Calculated properties

At the r²SCAN level, full-Heusler Co₂MnGe (+1.6% axial strain in the [111] direction) shows a magnetic moment per atom of 1.26 μB per atom. Experiment gives unstrained Co2MnGe (Fm-3m) a saturation moment per atom of 1.278 μB (saturation magnetisation).
According to r²SCAN, VFe2Cu (I-4m2) (remark: doubtful) has a magnetic moment per atom of 0.75 μB per atom.